Task: estimate the DFT (PBEsol) result for InGaAlBAs₂N₂ (space group P1).
Answer: crystal density 5.440 g/cm^3, avg. NN distance rNN 1.906 Å, length of lattice vector a 4.502 Å, b 5.429 Å, lattice parameter c 5.702 Å and mean As NN distance 2.322 Å

Task: estimate the r2SCAN meta-GGA result for aluminum nitride (space group F4̄3m) (ε_biax = -1% in the (001) plane).
Answer: crystal density 3.301 g/cm^3, avg. NN distance rNN 1.885 Å, shortest Al–X distance (X in the first shell) 1.885 Å, longest center-to-vertex distance in the Al coordination polyhedron 1.885 Å and strain perpendicular to the (001) plane 1.030 %
Measurements on unstrained AlN (phase not stated) find a density of 3.26 g/cm³ (298 K, hexagonal).

Q: What does r2SCAN meta-GGA give for Cu5AgSi (space group P4/mmm)?
A: The crystal density is 8.082 g/cm^3, the avg. NN distance rNN is 2.426 Å, the length of lattice vector a is 3.916 Å, the lattice parameter c is 6.080 Å and the average distance from the Cu site to the atoms in its nearest-neighbour shell is 2.542 Å.

Task: estimate the r2SCAN meta-GGA result for ordered Ga₀.₇₅Al₀.₂₅N (space group P4̄3m) (ε_biax = +0.8% in the (001) plane).
Answer: crystal density 5.389 g/cm^3, avg. NN distance rNN 1.919 Å, shortest N–X distance (X in the first shell) 1.896 Å, longest center-to-vertex distance in the N coordination polyhedron 1.956 Å and strain perpendicular to the (001) plane -0.897 %

Q: What does r2SCAN meta-GGA give for HfZrSnC (space group P6̄m2)?
A: The crystal density is 9.392 g/cm^3, the avg. NN distance rNN is 2.487 Å, the length of lattice vector a is 3.356 Å, the lattice parameter c is 14.52 Å and the average distance from the Hf site to its 3 nearest neighbors is 2.271 Å.

Q: What does HSE06 hybrid DFT give for ordered Zn₀.₇₅Cd₀.₂₅O (space group Pmmm)?
A: The crystal density is 7.270 g/cm^3, the avg. NN distance rNN is 2.142 Å, the length of lattice vector a is 3.081 Å, the b is 4.431 Å, the lattice parameter c is 6.233 Å and the average distance from the Zn site to its 6 nearest neighbors is 2.178 Å.

Task: estimate the r2SCAN meta-GGA result for InGa₃Al₂Sb₆ (space group P3m1).
Answer: crystal density 5.100 g/cm^3, avg. NN distance rNN 2.679 Å, length of lattice vector a 4.381 Å, lattice parameter c 21.71 Å and average distance from the Sb site to its 4 nearest neighbors 2.694 Å

Task: estimate the r2SCAN meta-GGA result for ordered BeZnTe₁.₅S₀.₅ (space group Pm).
Answer: crystal density 5.061 g/cm^3, avg. NN distance rNN 2.362 Å, length of lattice vector a 5.634 Å, b 4.023 Å, lattice parameter c 8.159 Å and cell angle beta (conventional cell) 90.48 degrees

Q: What does HSE06 hybrid DFT give for Ba₄AsSe₂I (space group P2/m)?
A: The crystal density is 4.857 g/cm^3, the avg. NN distance rNN is 3.309 Å, the length of lattice vector a is 8.239 Å, the b is 4.785 Å, the lattice parameter c is 8.324 Å and the cell angle beta (conventional cell) is 108.7 degrees.

Q: What does r2SCAN meta-GGA give for ordered Hf₀.₇₅Zr₁.₂₅S (space group Cm)?
A: The crystal density is 7.775 g/cm^3, the avg. NN distance rNN is 2.586 Å, the length of lattice vector a is 12.09 Å, the b is 6.973 Å, the lattice parameter c is 5.676 Å and the cell angle beta (conventional cell) is 90.04 degrees.

Q: What does HSE06 hybrid DFT give for ordered In₀.₅Ga₀.₂₅Al₀.₂₅Se (space group C2)?
A: The crystal density is 4.659 g/cm^3, the avg. NN distance rNN is 2.603 Å, the length of lattice vector a is 9.744 Å, the b is 8.929 Å, the lattice parameter c is 7.167 Å and the cell angle beta (conventional cell) is 132.8 degrees.

Task: estimate the r2SCAN meta-GGA result for RbLiMgS₂ (space group I4̄m2).
Answer: crystal density 2.582 g/cm^3, avg. NN distance rNN 2.678 Å, length of lattice vector a 4.128 Å, lattice parameter c 13.65 Å and average distance from the Rb site to its 20 nearest neighbors 3.858 Å

Task: estimate the r2SCAN meta-GGA result for Sc₂TiPt₃ (space group Immm).
Answer: crystal density 11.38 g/cm^3, avg. NN distance rNN 2.684 Å, length of lattice vector a 3.318 Å, b 4.300 Å, lattice parameter c 14.79 Å and average distance from the Ti site to its 8 nearest neighbors 2.663 Å

Q: What does r2SCAN meta-GGA give for VCr₃ (space group Immm)?
A: The crystal density is 7.336 g/cm^3, the avg. NN distance rNN is 2.476 Å and the mean bond length at the Cr site for 8-fold coordination is 2.478 Å.

Task: estimate the HSE06 hybrid DFT result for NaCd2GaSe4 (space group Pmn21).
Answer: crystal density 4.655 g/cm^3, avg. NN distance rNN 2.527 Å, length of lattice vector a 8.892 Å, b 7.277 Å, lattice parameter c 6.984 Å and mean bond length at the Na site for 4-fold coordination 2.844 Å

Task: estimate the r2SCAN meta-GGA result for RuCu3 (space group I4/mmm).
Answer: crystal density 9.986 g/cm^3, avg. NN distance rNN 2.561 Å, length of lattice vector a 3.702 Å, lattice parameter c 7.079 Å and average distance from the Cu site to its 12 nearest neighbors 2.580 Å

Q: What does r2SCAN+rVV10 give for Ta₂WPtSe₈ (space group P3m1)?
A: The crystal density is 8.735 g/cm^3, the avg. NN distance rNN is 2.563 Å, the length of lattice vector a is 3.426 Å, the lattice parameter c is 25.67 Å and the average distance from the Pt site to its 6 nearest neighbors is 2.530 Å.

Q: What does r2SCAN meta-GGA give for Ag4Zn2Al (space group I4/mmm)?
A: The crystal density is 8.110 g/cm^3, the avg. NN distance rNN is 2.738 Å, the length of lattice vector a is 5.715 Å, the lattice parameter c is 7.388 Å and the average distance from the Ag site to its 6 nearest neighbors is 2.738 Å.

Task: estimate the HSE06 hybrid DFT result for Lu2O2HF (space group R3m).
Answer: crystal density 9.079 g/cm^3, avg. NN distance rNN 2.252 Å, mean bond length at the H site for 10-fold coordination 2.492 Å and mean bond length at the F site for 10-fold coordination 2.506 Å

Q: What does r2SCAN+rVV10 give for Hf₃SSe₃Te₂ (space group P3m1)?
A: The crystal density is 7.371 g/cm^3, the avg. NN distance rNN is 2.687 Å, the length of lattice vector a is 3.797 Å, the lattice parameter c is 19.11 Å and the average distance from the Hf site to its 6 nearest neighbors is 2.719 Å.

Q: What does r2SCAN meta-GGA give for Hf₂AgCu (space group P4/mmm)?
A: The crystal density is 12.23 g/cm^3, the avg. NN distance rNN is 2.845 Å, the length of lattice vector a is 3.032 Å, the lattice parameter c is 7.799 Å and the average distance from the Ag site to its 14 nearest neighbors is 3.144 Å.

Q: What does r2SCAN meta-GGA give for KLaPbF6 (space group P3)?
A: The crystal density is 5.931 g/cm^3, the avg. NN distance rNN is 2.485 Å, the length of lattice vector a is 6.517 Å, the lattice parameter c is 3.800 Å and the average distance from the K site to its 9 nearest neighbors is 2.789 Å.

Q: What does HSE06 hybrid DFT give for ordered BaMgSe₁.₅S₀.₅ (space group Pmm2)?
A: The crystal density is 4.415 g/cm^3, the avg. NN distance rNN is 2.752 Å, the length of lattice vector a is 4.338 Å, the b is 5.212 Å, the lattice parameter c is 9.851 Å and the mean S NN distance is 2.590 Å.

Task: estimate the r2SCAN meta-GGA result for CsKAuP (space group P2₁/m).
Answer: crystal density 5.225 g/cm^3, avg. NN distance rNN 2.941 Å, length of lattice vector a 6.231 Å, b 6.411 Å, lattice parameter c 6.738 Å and cell angle beta (conventional cell) 109.2 degrees

Q: What does r2SCAN meta-GGA give for Mg₂AuN (space group R3m)?
A: The crystal density is 7.542 g/cm^3, the avg. NN distance rNN is 2.299 Å, the length of lattice vector a is 3.181 Å, the lattice parameter c is 19.57 Å and the average distance from the Mg site to its 3 nearest neighbors is 2.108 Å.

Q: What does r2SCAN meta-GGA give for MoPt2-type VNi₂?
A: The crystal density is 8.394 g/cm^3, the avg. NN distance rNN is 2.494 Å, the length of lattice vector a is 2.500 Å, the b is 3.536 Å, the lattice parameter c is 7.534 Å and the average distance from the V site to its 12 nearest neighbors is 2.506 Å.
Measurements on VNi2 (Immm) find a = 2.559, b = 3.549, c = 7.641 Å (diffraction, on the paper's own axes).

Q: What does r2SCAN meta-GGA give for TiTaMnNi (space group F4̄3m) (ε_biax = -1% in the (001) plane)?
A: The crystal density is 10.47 g/cm^3, the avg. NN distance rNN is 2.603 Å, the shortest Ti–X distance (X in the first shell) is 2.603 Å, the longest center-to-vertex distance in the Ti coordination polyhedron is 2.603 Å and the strain perpendicular to the (001) plane is 1.240 %.

Task: estimate the r2SCAN meta-GGA result for Cu₃AsS₄ (space group P4̄3m) (ε_biax = +2.4% in the (001) plane).
Answer: crystal density 4.422 g/cm^3, avg. NN distance rNN 2.286 Å, shortest S–X distance (X in the first shell) 2.281 Å, longest center-to-vertex distance in the S coordination polyhedron 2.313 Å and strain perpendicular to the (001) plane -3.029 %
As measured, unstrained Cu3AsS4 (enargite, Pmn21) has a density of 4.463 g/cm³ (299 K).

Q: What does r2SCAN meta-GGA give for lutetium niobate (space group Cmcm)?
A: The crystal density is 5.906 g/cm^3, the avg. NN distance rNN is 1.900 Å, the length of lattice vector a is 6.075 Å, the b is 8.922 Å, the lattice parameter c is 6.886 Å and the average distance from the Nb site to its 4 nearest neighbors is 1.854 Å.

Q: What does r2SCAN meta-GGA give for HfScAu₈Zn₂ (space group P1̄)?
A: The crystal density is 15.30 g/cm^3, the avg. NN distance rNN is 2.772 Å, the length of lattice vector a is 4.997 Å, the b is 6.990 Å, the lattice parameter c is 7.115 Å and the mean bond length at the Hf site for 10-fold coordination is 2.870 Å.

Task: estimate the r2SCAN meta-GGA result for Ba2AgCu (space group P4/mmm).
Answer: crystal density 5.780 g/cm^3, avg. NN distance rNN 3.440 Å, length of lattice vector a 3.989 Å, lattice parameter c 8.052 Å and average distance from the Ag site to its 8 nearest neighbors 3.518 Å

Task: estimate the r2SCAN meta-GGA result for AuPt₂ (space group P3̄m1).
Answer: crystal density 20.31 g/cm^3, avg. NN distance rNN 2.806 Å, length of lattice vector a 2.806 Å, lattice parameter c 7.039 Å and average distance from the Au site to its 12 nearest neighbors 2.840 Å